According to mBEEF, rocksalt HgSe (P = 1.5 GPa) has a density of electronic states g(E) within roughly 0.2 eV on either side of the Fermi level of 0.509 states/eV per atom and an average Fermi velocity of 6.501 10⁵ m/s.

At the r2SCAN level, monoclinic Sr6AsP2At3 (space group C2/m, no. 12) (C2/m chemical order, 33% hetero-pairs) shows an enthalpy of formation of -1.69 eV atom⁻¹.

According to r2SCAN, Sr2AgSn (space group P21/m) has a mean distance between the tin site and the 2 closest atoms of 2.915 angstrom.

At the r2SCAN level, tetragonal K2Ba2SbBi (space group P4mm, no. 99) (remark: doubtful) shows a harmonic average of the effective mass of holes over crystal directions of 1.043 m_0.

According to r2SCAN, Na2MnSnO4 (space group P2/m) (spins alternating (010) planes) has a magnetic moment per atom of 0.00 μ_B/atom.

At the PBEsol+DMFT level, orthorhombic CuSrO2 (+1% strain applied along the [010] axis) shows a max. long-lived d moment (PM state) of 0.930 μ_B and a max. d-shell μ_inst of 0.974 μ_B.

At the rVV10 level, V2Se3Te (space group R3m) shows a magnetic moment per atom of 0.30 μ_B/atom.

At the MACE-MPA-0 (machine-learned potential) level, monoclinic Cu5Mn3 (space group P2/m, no. 10) shows a ΘD (elastic) of 353.1 K.

At the PBEsol level, tetragonal NiCo3Ta2Si4 (space group P-4m2, no. 115) shows a magnetic moment per atom of 0.06 μ_B/atom.

According to r²SCAN+rVV10, trigonal Ge3SSe2Te3 (space group P3m1, no. 156) has an average volume per atom of 25.0 Å³ per atom.

According to r²SCAN+D3(BJ), triclinic C8H12S4 (space group P-1, no. 2) (P = 3 GPa) (remark: doubtful) has a harmonic average of the effective mass of holes over crystal directions of 2.508 m_0.

At the r2SCAN level, tetragonal NiMoNb2 (space group P4/mmm, no. 123) shows an average volume per atom of 15.5 Å³ per atom.

According to HSE06+D3, monoclinic C10H10Br6IN2P (space group C2/m, no. 12) has a calculated smallest valence-to-conduction band gap at the same k-point of 1.872 eV.

At the PBEsol level, cubic GaW3 (space group Pm-3n, no. 223) shows a density of electronic states g(E) within roughly 0.2 eV on either side of the Fermi level of 0.381 states/eV per atom.

In experiments on HgTe (F-43m), the volume is 34.01 Å³/atom (diffraction). At the AM05 level, HgTe (space group F-43m) shows an average volume per atom of 35.0 Å³ per atom.

According to PBEsol, tetragonal MnCu2Cl4 (space group I-4, no. 82) has an average volume per atom of 21.3 Å³ per atom.